crystal, symmetry, case, functional, result, observed
trigonal Cs2UCl6, "P-3m1, No. 164", -, PET-OMat-S (machine-learned potential), volume 35.5 Å³/atom, volume = 32.80 Å³/atom (diffraction)
trigonal Mg6SeS2Te3, "P31m, No. 157", "(0001) biaxial strain, ε∥ = +1%, ε⊥ = 0", r²SCAN0, calculated band gap 3.45 eV, -
tetragonal CrSn2O6, "P42/mnm, No. 136", under uniaxial strain of -2.4% in the [110] direction, r2SCAN meta-GGA, volume 11.1 Å³/atom, -
tetragonal KLiCrO4, "I-4, No. 82", (001)-plane biaxial strain: +2%, MGGAC, mean electron effective mass 4.60 m_e, -